Calculated properties

Experiment gives C24H18N6 (P-1) at ambient pressure a volume of 10.20 Å³/atom (298 K, diffraction). We ran rVV10 on C24H18N6 [P-1] (external pressure of 1 GPa) and found that its cell volume per atom is 9.1 Å³/atom.
We ran PET-OMat-S (machine-learned potential) on MnCrIr2 [P2/m] (remark: without LO-TO splitting) and found that its highest phonon wavenumber at q = 0 (without LO–TO splitting) is 263 cm-1.
When In3AlNP3 [Amm2] is calculated with SevenNet-0 (machine-learned potential), the bulk elastic modulus is 68 GPa.
We ran DFT-r2SCAN on beta-ZrSi [Cmcm] (ε_[100] = +1.5%, uniaxial) and found that its maximum distance from Si to its first-shell neighbors is 2.931 angstrom and its avg. transverse strain εT is -0.395 %.
We ran TASK on RbAgC2 [P42/mmc] (at the lattice parameters of CsAgC2) and found that its calculated band gap is 3.67 eV.
When MgTi3Fe4 [R-3m] is calculated with DFT-r2SCAN (remark: doubtful), the net spin moment is 0.55 μB per atom.
We ran MACE-MPA-0 (machine-learned potential) on Zr4NbCN4 [R3m] and found that its cell volume per atom is 12.1 Å³/atom.
When Ba2CoOsO6 [Fm-3m] is calculated with PBEsol+SOC (remark: not the ground state), the electronic DOS in a window of about ±0.2 eV centered on the Fermi energy is 0.792 states/eV per atom, the maximum site-projected spin moment is 2.556 Bohr magnetons and the largest single-atom μ_orb (magnitude) is 0.214 Bohr magnetons.